Computed values

With DFT (PBE), we obtain for Y₂CoMnO₆ (P-6m2, #187) a maximum site-projected spin moment of 3.552 μB.

Calculations on rock-salt gadolinium nitride (-1% (110) biaxial strain) with r²SCAN+D3(BJ) yield a maximum site-projected spin moment of 6.790 μB. In experiments on GdN (Fm-3m), the ordered moment is 7 μB (film, 79.4 nm, for Gd, SQUID saturation magnetisation).

Calculations on Mg₃CrO₅ (P4/nmm, #129) with r2SCAN meta-GGA yield a maximum site-projected spin moment of 1.880 μB.

Calculations on G-phase Ti₆Ni₇Al₁₆ with DFT (PBE) yield a maximum site-projected spin moment of 0.000 μB.

Calculations on Li₂IrO₃ (lithium iridate) (C2/m, #12) (ε = +3% along [001], all other strain components zero) with DFT (PBEsol) yield a maximum site-projected spin moment of 0.549 μB, an E_strain of 1.568 meV/atom and a σ_uniaxial (tensile > 0) of 1.679 GPa. In experiments on Li2IrO3 (Fddd), the ordered moment is 0.47 μB (for Ir, for a moment that rotates on an ellipse, at 5.6 K, by neutron diffraction, on a powder).

With r2SCAN meta-GGA, we obtain for Ba₂CoB₆O₁₂ (R-3, #148) a maximum site-projected spin moment of 2.730 μB.

With DFT (PBE), we obtain for TiTa2Co3 (P-3) a maximum site-projected spin moment of 0.840 μB.

With DFT (PBEsol), we obtain for Gd₂GaAlO₆ (R3, #146) a maximum site-projected spin moment of 6.780 μB.

With r2SCAN meta-GGA, we obtain for H₄MnO₂Br₂ (C2/m, #12) (+2% [010] uniaxial strain) (remark: not the ground state) a maximum site-projected spin moment of 4.545 μB, an E_strain of 0.270 meV/atom and a σ_uniaxial (tensile > 0) of 0.398 GPa.

Calculations on WVO₄ (Pna2₁, #33) with PBE+U yield a maximum site-projected spin moment of 1.910 μB.

Calculations on AgNiGaF6 (P-31c) with r2SCAN meta-GGA yield a maximum site-projected spin moment of 1.780 μB.

Calculations on Tl₄Fe₃CoO₈ (P2, #3) with r2SCAN meta-GGA yield a maximum site-projected spin moment of 4.050 μB.

With DFT (PBEsol), we obtain for TlLiNiF₄ (I4mm, #107) a maximum site-projected spin moment of 1.678 μB.

Calculations on PbFe₂HfO₆ (R3, #146) with mBJ yield a maximum site-projected spin moment of 4.044 μB.

Calculations on YMnNi (Pnma, #62) with DFT (PBE) yield a maximum site-projected spin moment of 3.380 μB.

Calculations on LiMgNiF₆ (P-31c, #163) with r2SCAN meta-GGA yield a maximum site-projected spin moment of 1.000 μB.